{"formula": "GeAsSe", "sg": "C2/m", "experiment": "GeAsSe (Pnna): volume 24.94 Å³/atom (diffraction)", "xc": "rev-vdW-DF2", "volume [Å³/atom]": 25.0}
{"formula": "hexagonal Au4PdSr", "sg": "P-6m2", "xc": "r2SCAN", "volume [Å³/atom]": 20.7}